ClSSrTl (space group R3m) by DFT-PBEsol => V/N 29.9 Å^3/atom
NiSiO3 (space group R-3), -1.5% uniaxial strain along [0001] by WC => highest spin magnetic moment among all atomic sites 1.579 μB
ordered Ga₀.₅Al₀.₅P₀.₂₅As₀.₇₅ (space group Fmm2), (001) biaxial strain, ε = +1.5% by DFT-r2SCAN => calculated direct band gap 1.543 eV
NNbO₂Sr (space group P4mm) by DFT-r2SCAN => C33 62.35 GPa, C44 71.30 GPa, VRH Poisson's ratio 0.258, polycrystalline longitudinal elastic wave velocity v_l 5.521 km s⁻¹, transverse elastic wave velocity in the polycrystal 3.155 km s⁻¹, θ_D from the mean sound velocity 433.0 K
AsFe₂PSr (space group I4mm) by TPSS => electronic DOS in a window of about ±0.4 eV centered on the Fermi energy 0.669 states/eV per atom
BiS₃Y (space group P2₁/m) by DFT-r2SCAN => average distance d_avg from Bi to the 3 nearest atoms 2.633 Å
TiWS2Se2 (space group P-3m1), at 6 GPa by rev-vdW-DF2 => electronic DOS in a window of about ±0.2 eV centered on the Fermi energy 0.324 states/eV per atom
Al₅PtTi₂ (space group Cmmm) by EAM (force field) => lowest zone-centre optic mode frequency (negative when imaginary) 72.02 cm⁻¹
MoSSe₃V (space group P3m1) by LAK => highest spin magnetic moment among all atomic sites 1.102 μB
ordered TiSn₀.₅Ge₀.₅O₄ (space group Cmmm) by DFT-PBEsol => V/N 10.6 Å^3/atom
BrCl₃CsI₂RbSn (space group C2) by SevenNet-0 (machine-learned potential) => ΔH_f -1.36 eV atom⁻¹
Mg₃OZn (space group Pm3̄m) by SevenNet-0 (machine-learned potential) (remark: without LO-TO splitting) => top zone-centre optical mode 438 cm⁻¹
ordered Ga₀.₅Al₀.₅N (space group P4̄m2) by DFT-HSE06 => calculated E_gap 4.11 eV
CrB-type HfPt by DFT-PBEsol => V/N 18.2 Å^3/atom; vs experimental value: HfPt (Pm-3m): volume 16.85 Å³/atom (diffraction)
Mg3SSeTe (space group Imm2) by r²SCAN0 => calculated E_gap 3.77 eV
CsAg2RhF6 (space group R-3) by sX-LDA => calculated direct band gap 4.389 eV